crystal & space group & case & experiment & theory & remark & result \\
\hline
SrPbAsI & Pmm2 & at 1 GPa & - & DFT (LDA) & - & volume 41.0 Å³/atom \\
ordered In$_{0.5}$Ga$_{0.25}$Al$_{0.25}$Sb & P$\bar{4}$2m & - & - & DFT-PBE & - & formation energy -0.13 eV/atom \\
RuCo$_2$NiSi$_8$ & Pmmm & (001) plane strained biaxially by +1.5% & - & DFT-r2SCAN & - & density of states within about 0.4 eV of the Fermi level 0.324 states/eV per atom; mean in-plane stress, positive in tension 3.498 GPa \\
SnMoS$_4$ & P$\bar{6}$m2 & - & - & HSE06@PBE & - & calculated band gap 0.47 eV \\
TaRuGe & P4/nmm & - & - & MACE-MPA-0 (machine-learned potential) & - & lowest optical phonon at the zone centre (negative if imaginary) 73.24 cm⁻¹ \\
ordered GeS$_{0.25}$Se$_{0.75}$ & P2$_1$ & - & GeS0.25Se0.75 (alloy, Pnma): band gap = 1.27 eV (nanostructure, diffuse reflectance) & HSE06@PBE & - & calculated band gap 1.25 eV \\
Nb$_3$WS$_4$Se$_4$ & - & two-dimensional structure, in-plane uniaxial ε = +2%, ⊥ shortest lattice translation & - & DFT (LDA) & doubtful & work function 5.81 eV \\
HfZrSe4 & I-4m2 & - & - & rSCAN & - & volume 26.7 Å³/atom \\
ordered Hf$_{0.25}$Zr$_{0.5}$Ti$_{0.25}$O$_2$ & P$\bar{4}$2m & under uniaxial strain of -1.5% in the [001] direction & - & DFT-PBE & - & calculated smallest direct gap 3.447 eV \\
ordered Si$_{0.5}$Sn$_{0.5}$ & F$\bar{4}$3m & - & - & DFT-PBEsol & doubtful: it includes the strain energy of another functional's geometry & energy relative to the P-3m1 structure -94.11 meV/atom \\
NiFe & Pm$\bar{3}$m & - & NiFe (P4/mmm): volume = 11.49 Å³/atom (diffraction) & MACE-MPA-0 (machine-learned potential) & - & volume 11.7 Å³/atom \\
AgPd$_2$Sn & R3m & - & - & DFT-PBE & - & calculated band gap 0.00 eV \\